Simulation summary

Task: estimate the MACE-MPA-0+D3(BJ) (machine-learned potential) result for beta-GaAlO3 (space group C2/m).
Answer: atomic volume 10.2 Å³/atom

Q: What does GFN1-xTB (tight binding) give for ordered Si$_{0.25}$Ge$_{0.75}$C (space group P$\bar{4}$3m) (+1% uniaxial deformation along [001])?
A: The atomic volume is 12.1 Å³/atom.

Task: estimate the PET-OMAD-S (machine-learned potential) result for ordered Ga$_{0.25}$In$_{0.75}$N (space group P3m1).
Answer: atomic volume 14.5 Å³/atom

Task: estimate the PBEsol result for AlVRe$_2$ (space group F$\bar{4}$3m).
Answer: atomic volume 14.0 Å³/atom

Q: What does SevenNet-l3i5 (machine-learned potential) give for cubic double perovskite ScPb$_2$TaO$_6$?
A: The atomic volume is 13.8 Å³/atom.

Task: estimate the PBE result for ZrHfCu2 (space group Pmma) (at 16 GPa).
Answer: atomic volume 15.6 Å³/atom

Q: What does SCAN give for beta-lithium aluminide?
A: The atomic volume is 15.8 Å³/atom.

Task: estimate the MACE-MPA-0 (machine-learned potential) result for GeAl$_2$SnO$_6$ (space group R3).
Answer: atomic volume 10.9 Å³/atom

Q: What does r²SCAN give for GaIn$_2$BN$_4$ (space group Pm)?
A: The atomic volume is 12.0 Å³/atom.

Q: What does PET-OMAD-S (machine-learned potential) give for ordered InP$_{0.5}$As$_{0.5}$ (space group P2$_1$3)?
A: The atomic volume is 24.4 Å³/atom.

Task: estimate the PBEsol result for rock salt scandium(III) nitride.
Answer: atomic volume 11.1 Å³/atom
In the lab, it shows a volume of 11.39 Å³/atom (diffraction).

Task: estimate the SevenNet-0 (machine-learned potential) result for Ti$_6$TaVC$_4$ (space group Cm) (under an applied pressure of 3 GPa).
Answer: atomic volume 12.9 Å³/atom

Task: estimate the PBE result for bismuth iron oxide (BiFeO$_3$) (space group R3m).
Answer: atomic volume 13.3 Å³/atom
Experiment gives BiFeO3 (R3c) a volume of 12.36 Å³/atom (296 K, diffraction).

Task: estimate the PBE result for HoCoCrSi$_2$ (space group Ibam).
Answer: atomic volume 15.2 Å³/atom

Q: What does PET-OMat-S (machine-learned potential) give for Ga$_2$InPSb$_2$ (space group P3m1)?
A: The atomic volume is 29.0 Å³/atom.

Task: estimate the PBEsol result for ordered Hf$_{0.25}$Ti$_{0.75}$O$_2$ (space group Cmmm) (+0.75% (010) biaxial strain).
Answer: atomic volume 11.0 Å³/atom

Task: estimate the PBE result for HfSi (space group Cmmm).
Answer: atomic volume 17.8 Å³/atom
Experimentally, HfSi (Pnma) has a volume of 16.97 Å³/atom (diffraction).

Task: estimate the PBEsol result for ReRu (space group Pm$\bar{3}$m).
Answer: atomic volume 14.2 Å³/atom

Task: estimate the PBE result for BaSrZrTiO$_6$ (space group F$\bar{4}$3m) (-2% (001) biaxial strain).
Answer: atomic volume 13.3 Å³/atom

Task: estimate the PET-MAD-S 1.6+D3(BJ) (machine-learned potential) result for copper monobromide-IV (space group P4/nmm).
Answer: atomic volume 21.4 Å³/atom
In the lab, CuBr (F-43m) shows a volume of 23.09 Å³/atom (diffraction).

Q: What does PET-MAD-S 1.6+D3(BJ) (machine-learned potential) give for ordered Sc$_{0.5}$Al$_{0.5}$N (space group R$\bar{3}$m)?
A: The atomic volume is 9.6 Å³/atom.

Task: estimate the PBE result for CrMoO$_6$ (space group P4/mmm).
Answer: atomic volume 13.1 Å³/atom

Q: What does PBEsol give for hafnium(IV) oxide (HfO$_2$) (space group P6$_2$22)?
A: The atomic volume is 24.3 Å³/atom.
When HfO2 (P21/c) is measured, the volume is 11.53 Å³/atom (diffraction).

Task: estimate the PBEsol result for thortveitite-type indium pyrosilicate (-2% (001) biaxial strain).
Answer: atomic volume 11.8 Å³/atom
In experiments on unstrained In2Si2O7 (C2/m), the volume is 11.89 Å³/atom (300 K, diffraction).